DFT results

| Formula | Space group | System | Functional | Remark | Result | lab value |
|---|---|---|---|---|---|---|
| RbLiAg2Te2 | P-3m1 | - | r²SCAN | - | ΔEf -0.70 eV atom⁻¹ | - |
| Y5C | R-3m | - | MACE-MPA-0 (machine-learned potential) | - | bulk elastic modulus 49 GPa | - |
| SnSe | Imm2 | - | r2SCAN+rVV10 | - | computed band gap Eg 0.00 eV | SnSe (orthorhombic GeSe-type, Pnma): band gap 0.92 eV |
| TaMoAsSb | Imm2 | - | PET-OMAD-S (machine-learned potential) | without LO-TO splitting | ω_max(Γ) 255 cm⁻¹ | - |
| Ti7NbS8 | P-6m2 | - | PBEsol | - | D(E) averaged from about 0.4 eV below to about 0.4 eV above EF 0.386 states/eV per atom | - |
| Ge6PbSe8 | R-3 | - | rev-vdW-DF2 | - | ΔEf -0.18 eV atom⁻¹ | - |
| Ti2PdNiSi4 | Pm | -3.6% uniaxial strain along [010] | PBEsol | - | volume 13.5 Å^3/atom | - |
| NiAg5 | Cmmm | in the PdAg5 lattice | SG4 | - | D(E) averaged from about 0.2 eV below to about 0.2 eV above EF 0.410 states/eV per atom | - |
| HgZn7S6Se2 | P3m1 | - | PBEsol | - | strong-absorption onset (α = 10 μm⁻¹) 2.858 eV; optical reflectance for 589 nm light 23.68 %; n at 589 nm 2.877; extinction coefficient k at 589 nm 0.215; n at 193 nm 2.138; extinction coefficient k at 193 nm 2.107 | - |
| TmZnIn | P6_3/mmc | - | HSE06 | - | D(E) averaged from about 0.2 eV below to about 0.2 eV above EF 0.567 states/eV per atom; spin polarization near EF -31.27 %; largest atomic spin magnetic moment 1.138 μB | - |
| C10H4Cl2N2S | P-1 | at 1.5 GPa | GW (G0W0 from r2SCAN) | - | computed band gap Eg 3.15 eV | - |
| LaNi4Ge | Cmmm | - | PBEsol | - | D(E) averaged from about 0.2 eV below to about 0.2 eV above EF 0.657 states/eV per atom | - |
| KAlSe2 | I4/mcm | (001)-plane biaxial strain: -1.2% | r²SCAN | - | median of the optical transition energies 6.652 eV; strain energy 1.551 meV per atom; average in-plane stress (tensile positive) -0.754 GPa | - |
| Ge3Sn2SeTe4 | Imm2 | +3% biaxial strain parallel to (001), zero out-of-plane strain | SOGGA | - | strain energy 17.37 meV per atom; average in-plane stress (tensile positive) 3.327 GPa | - |
| Gd2MnIr4As3 | P-4m2 | - | MACE-MPA-0 (machine-learned potential) | - | volume 18.0 Å^3/atom | - |
| TaC2 | P6/mmm | - | vdW-DF-C09 | - | D(E) averaged from about 0.2 eV below to about 0.2 eV above EF 0.448 states/eV per atom; Fermi velocity averaged over the Fermi surface 7.827 10⁵ m/s | - |
| SbOBr | P4/nmm | +4.5% biaxial strain parallel to (001), zero out-of-plane strain | HSE06+D3 | - | computed band gap Eg 2.12 eV | - |
| GaBiO4 | Cmmm | - | TPSS | - | ΔEf -1.26 eV atom⁻¹ | - |
| KPtH3 | P63/mmc | - | PET-OMat-S (machine-learned potential) | - | lowest zone-center optical phonon frequency (negative if imaginary) 39.87 cm⁻¹ | - |
| Cs4Se2TeS3 | Cc | ordered P1 structure with 62% unlike-atom pairs | r²SCAN | - | volume 38.3 Å^3/atom | - |
| Fe2PdCo6 | C2/m | - | HISS | - | D(E) averaged from about 0.2 eV below to about 0.2 eV above EF 0.168 states/eV per atom; spin polarization near EF 18.84 %; largest atomic spin magnetic moment 3.466 μB | - |
| 6R-TaSe2 | - | (0001)-plane biaxial strain: +1% | BEEF-vdW | - | D(E) averaged from about 0.2 eV below to about 0.2 eV above EF 0.645 states/eV per atom | - |
| PdIn2F5 | P4/mmm | +1% biaxial strain in the (001) plane | r²SCAN | - | n at 193 nm 1.069; extinction coefficient k at 193 nm 1.280 | - |
| CaB2GeO6 | R-3 | - | r²SCAN | - | volume 10.1 Å^3/atom | - |
| Zn6S5Te | R3 | - | PET-OMat-S (machine-learned potential) | - | lowest zone-center optical phonon frequency (negative if imaginary) 59.90 cm⁻¹ | - |
| TiTaFeIr | F-43m | - | r2SCAN+SOC | - | D(E) averaged from about 0.2 eV below to about 0.2 eV above EF 0.620 states/eV per atom; largest atomic spin magnetic moment 2.076 μB; largest single-atom μ_orb (magnitude) 0.034 μB | - |
| LaAlTiO5 | C2/c | - | DD-r2SCANH | - | computed band gap Eg 6.05 eV | - |
| V6CrGe | Pm-3 | - | TPSS | - | computed band gap Eg 0.00 eV | - |
| Cu4AlGa2BS8 | C2 | (001)-plane biaxial strain: -1% | MACE-MPA-0 (machine-learned potential) | - | volume 17.5 Å^3/atom | - |
| K2CaTa2O7 | I4/mmm | - | r²SCAN | - | volume 14.1 Å^3/atom | - |
| SrTaH7 | P21/m | - | r2SCAN0 | - | computed band gap Eg 3.49 eV | - |
| Hg5ZnS2Te4 | P3m1 | ε_[1-100] = +2%, uniaxial | r²SCAN | - | lattice parameter along the a axis 4.504 Å; lattice parameter c 21.70 Å; crystallographic density Dx 7.264 g/cm3; average nearest-neighbor distance ⟨dNN⟩ 2.648 Å; min. Hg–1NN distance 2.545 Å; largest Hg–ligand distance in the first coordination shell 2.832 Å | - |